{"compound": "SnIrO4", "space_group": "Cmmm", "method": "r2SCAN", "modulus of elasticity in shear [GPa]": 91, "elastic modulus (E) [GPa]": 242}
{"compound": "Bi2AlS4Br", "space_group": "Pm", "method": "r2SCAN+D4", "total magnetic moment per atom [μB per atom]": 0.00}
{"compound": "Nb3S4(10-10) slab", "space_group": "P63/m", "method": "the study of adsorption in HSE06+D4 (starting from r2SCAN's structures)", "HSE06+D4 adsorption energy of hydrogen [eV]": -1.22}
{"compound": "ZrSi2O6", "space_group": "C2/c", "method": "r2SCAN", "calculated energy gap [eV]": 5.59}
{"compound": "Co3Ga", "space_group": "Fm-3m", "method": "r2SCAN", "formation energy per atom [eV per atom]": -0.08}
{"compound": "thorium sesquisulfide", "space_group": "C2/m", "method": "r2SCAN+rVV10", "crystallographic density D_x [g/cm³]": 6.87, "decomposition energy (negative if stable) [meV atom⁻¹]": 187, "cohesive energy per atom [eV per atom]": 6.46, "electronic density of states at the Fermi level N(E_F) [per eV per atom]": 0.64, "measured": "Th2S3 (Sb2S3 type, Pnma): density 7.87 g/cm³ (theoretical density from lattice parameters, X-ray diffraction)"}
{"compound": "CaNi2SiP(112) slab", "space_group": "P4/nmm", "system": "no spin", "method": "r2SCAN", "vacuum work function [eV]": 3.92}
{"compound": "Hf2NbIn", "space_group": "P4/mmm", "method": "r2SCAN+rVV10", "bulk elastic modulus [GPa]": 119}
{"compound": "BeO", "space_group": "P42/mnm", "method": "r2SCAN", "cell volume per atom [A^3/atom]": 7.1, "measured": "volume 6.97 Å³/atom (diffraction)"}
{"compound": "Rb2Zn3GeP4", "space_group": "C222", "method": "r2SCAN", "cell volume per atom [A^3/atom]": 23.0}
{"compound": "Tl2ZrTe3", "space_group": "P21/m", "method": "r2SCAN+rVV10", "crystallographic density D_x [g/cm³]": 7.39, "decomposition energy (negative if stable) [meV atom⁻¹]": -5, "cohesive energy per atom [eV per atom]": 3.75}
{"compound": "Sc3AlB4", "space_group": "Pmmm", "system": "(001) surface", "method": "r2SCAN", "surface energy per unit area [J m-2]": 1.57}